DFT results

Crystal & Space group & System & Theory & Remark & Ionization potential (IP) [eV] & measured \\
\hline
CaAlF5 & P21/c, no. 14 & (011) slab, terminated by F over 2 F and Al, from the bulk band edges & HSE & - & 10.2 & - \\
nowackiite (Cu6Zn3As4S12) & - & (11-20) slab, terminated by S over Cu and ZnS, from the bulk band edges & HSE & - & 5.7 & - \\
BaPdF5 & C2/c, no. 15 & (10-2) slab, terminated by 2 F over BaPdF, from the bulk band edges & HSE & - & 7.4 & - \\
chalcopyrite AgAlS2 & - & (101) slab, terminated by Ag over S, from the bulk band edges & HSE & - & 6.6 & - \\
K2S2O8 & P-1, no. 2 & (001) slab, terminated by O over O and K, from the bulk band edges & HSE & - & 8.2 & - \\
Cu2GaAlTe4 & I-4, no. 82 & (110) slab, terminated by CuAlTe2 over CuGaTe2, from the bulk band edges & r2SCAN+rVV10 & - & 4.9 & - \\
CsCeF5 & P21/c, no. 14 & (010) slab, terminated by 2 Cs over 4 F, from the bulk band edges & HSE & - & 8.0 & - \\
CoPSe & Pbca, no. 61 & (100) slab, terminated by PSe over Co, from the bulk band edges & HSE & - & 5.8 & - \\
chalcopyrite ZnSnP2 & I-42d, no. 122 & (110) slab, terminated by P over ZnSn, from the bulk band edges & HSE & - & 5.6 & ZnSnP2 (I-42d): ionisation energy 5.2 eV \\
BiIn2S4 & P4/nnc, no. 126 & (110) slab, terminated by half a layer of Bi over S, from the bulk band edges & HSE & - & 5.8 & - \\
jeremejevite (Al6(BO3)5F3) & - & (10-10) slab, terminated by half a layer of F over 2 O, from the bulk band edges & r²SCAN & - & 8.9 & - \\
Sc2Si9B36C & Cm, no. 8 & (20-1) slab, terminated by half a layer of Sc over Si3B3C, from the bulk band edges & HSE & - & 5.5 & - \\
CrPS4 & C2/m & (001) surface, ending in 2 S over S, from the bulk band edges & HSE & - & 6.7 & - \\
stannite Cu2CdSiTe4 & I-42m, no. 121 & (001) slab, terminated by half a layer of Cu over 2 Te, from the bulk band edges & HSE & - & 4.9 & - \\
CsLaP4O12 & P21, no. 4 & (10-2) slab, terminated by half a layer of O over O, from the bulk band edges & HSE & - & 9.5 & - \\
monoclinic CuNb2O6 & P21/c & (010) surface, ending in half a plane of Cu over O, O, Nb, O, O, Nb, O, O and Cu, from the bulk band edges & r²SCAN & - & 6.8 & - \\
NaGaBr4 & Pnma, no. 62 & (010) slab, terminated by half a layer of Br over NaGaBr2, from the bulk band edges & HSE & - & 8.1 & - \\
AgBS2 & I-42d, no. 122 & (103) slab, terminated by half a layer of S over Ag, from the bulk band edges & r²SCAN & - & 6.0 & - \\
Pd2P2O7 & C2/c, no. 15 & (001) slab, terminated by half a layer of Pd over 2 O, from the bulk band edges & HSE & - & 8.2 & - \\
SrGe7P12 & R-3, no. 148 & (10-11) slab, terminated by Ge over P, from the bulk band edges & HSE & - & 5.4 & - \\
TiNb3O6 & R-3, no. 148 & (21-34) slab, terminated by TiO2 (out of TiNb3O6) over NbO2 (out of TiNb3O6), TiNb2O4 (out of TiNb3O6), Nb3O4 (out of TiNb3O6) and TiNb3O6, from the bulk band edges & r2SCAN+U & - & 4.1 & - \\
Ag2CdSnTe3S & Cm & (010) surface, ending in CdSnTeS over Ag, from the bulk band edges & HSE & - & 5.3 & - \\
MnTe2S6 & C2/m, no. 12 & (100) slab, terminated by S over Te, from the bulk band edges & HSE & - & 5.9 & - \\
Sc2Se3 & C2/m, no. 12 & (010) slab, terminated by ScSe2 over Sc2Se2, from the bulk band edges & HSE & - & 5.6 & - \\
ternary skutterudite Rh2Ge3Se3 & R-3, no. 148 & (01-12) slab, terminated by Ge over Ge2Se2, from the bulk band edges & r²SCAN & - & 4.6 & - \\
calciborite (CaB2O4) & Pccn, no. 56 & (100) slab, terminated by CaO (out of CaO3) over B, 2 O (out of CaO3), B2O2 and CaO3, from the bulk band edges & HSE & The electron affinity lies outside the usual range, so it may be wrong & 4.3 & - \\
MgCd2Se2S & Cmc21, no. 36 & (100) slab, terminated by CdSe over MgS, from the bulk band edges & r2SCAN+rVV10 & - & 6.5 & - \\
Sr2GdRuO6 & P21/c & (010) surface, ending in O over O and Sr, from the bulk band edges & r²SCAN & - & 5.4 & - \\
alpha-UOF4 & - & (11-20) slab, terminated by 2 F over F, from the bulk band edges & HSE & - & 10.9 & - \\
Nd(NH2SO3)3·2H2O & P-1 & (01-1) surface, ending in O (out of HO) over H, H (out of HO) and HSO, from the bulk band edges & HSE & 4f levels left out & 9.0 & - \\
Cu2CdGeS4 & I-42m & (110) surface, ending in half a plane of Cu over S, from the bulk band edges & r²SCAN & - & 5.5 & - \\
spinel Sn3N4 & Fd-3m & (111) surface, ending in half a plane of Sn over Sn and 3 N, from the bulk band edges & HSE & - & 6.0 & Sn3N4 (Fd-3m): ionisation energy 5.9 eV (film) \\